[HSE06] BaAgBi (1 0 0) (No. 129), film 10.0 angstroms in thickness: calculated band gap = 0.44 eV
[HISS+SOC] RbHg2InTe4 (0 1 0) (No. 23), film 8.8 angstroms in thickness: calculated band gap = 2.76 eV
[HSE06] HfTaSeTeS2 (No. 6): calculated band gap = 0.00 eV
[HSEsol] ordered RuGe0.5Si0.5 (No. 225): calculated band gap = 0.00 eV [experiment: RuGe0.5Si0.5 (alloy, P213): band gap 0.2 eV (electrical transport)]
[BEEF-vdW] Ba2Sr3Ca (No. 38): calculated band gap = 0.00 eV
[PBEsol] TaNbSi (Fmmm): calculated band gap = 0.00 eV
[LDA] Ti3CoS6 (11-20) (No. 148), film 11.5 angstroms in thickness: calculated band gap = 0.00 eV [experiment: bulk Co0.3333TiS2 (alloy): band gap 0 eV (a metal, no gap)]
[HSE06] YMoN3 (C2/c): calculated band gap = 2.99 eV
[PBEsol] Mn2Fe5Co (No. 160): calculated band gap = 0.00 eV
[HSE06] Hf4MoPd3 (P4/mmm), (110) surface, 11.5 Å film: calculated band gap = 0.00 eV
[PBEsol] Fe2CoPdNi2, (100) slab, ca. 11 Å thick, in the ordered crystal's own setting, outermost Ni sites occupied by Au: calculated band gap = 0.00 eV
[HSE12] Y2IrNi (No. 38): calculated band gap = 0.00 eV
[HSE06] MoPd2Au2 (P-3m1), (10-10) surface, 4.8 Å film: calculated band gap = 0.00 eV
[HSE06] δ-MoC: calculated band gap = 0.00 eV [experiment: band gap 0 eV (NaCl type, a metal, no gap)]
[HISS] Cu2CdSiS3Se (No. 8): calculated band gap = 2.63 eV
[HSE06] Ga6P2As3Sb (0 1 0) (No. 8), film 6.0 angstroms in thickness: calculated band gap = 1.34 eV